Calculated properties

Compound; Symmetry; Case; experiment; Functional; Calculated band gap [eV]
gallium phosphide; -; 0.5 GPa; GaP (zinc blende, F-43m) at ambient pressure: band gap = 2.26 eV (indirect); GW (G0W0@PBE); 2.16
hafnium germanate; I41md; -; -; GGA-PBE; 1.86
tetragonal yttrium dicarbide; I4/mmm; uniaxially strained by -3% along [001]; unstrained YC2 (CaC2 type (C11a), body-centred tetragonal, I4/mmm): band gap = 0 eV (a metal, no gap); GGA-PBEsol; 0.00
tungsten; -; under biaxial strain of +1% in the (111) plane; unstrained W (Im-3m): band gap = 0 eV (a metal, no gap); GGA-PBEsol; 0.00
aluminum antimonide; -; 8 GPa; AlSb (zincblende, F-43m) at ambient pressure: band gap = 1.58 eV (300 K); HSEsol; 1.55
Na3As-type lithium phosphide; -; -; -; PBE+D3(BJ); 0.72
cassiterite (tin dioxide); -; under biaxial strain of +1.5% in the (001) plane; unstrained SnO2 (rutile, P42/mnm): band gap = 3.8 eV (powder, UV-vis-NIR diffuse reflectance); mBJ; 2.73
B1 barium selenide; -; 1.5 GPa; BaSe (Fm-3m) at ambient pressure: band gap = 3.58 eV; GW (G0W0@PBE); 3.00
lanthanum aluminum germanide; P4/nmm; -; LaAlGe (I41md): band gap = 0 eV (a metal, no gap); LAK; 0.00
NTaW; P3m1; -; -; GGA-PBEsol; 0.00
zinc-blende CdTe; F-43m; -; band gap = 1.44 eV (β, 300 K); PBE0; 2.11
ordered Al0.5Ga0.5F3; R-3; -; -; GW (G0W0@PBE); 10.68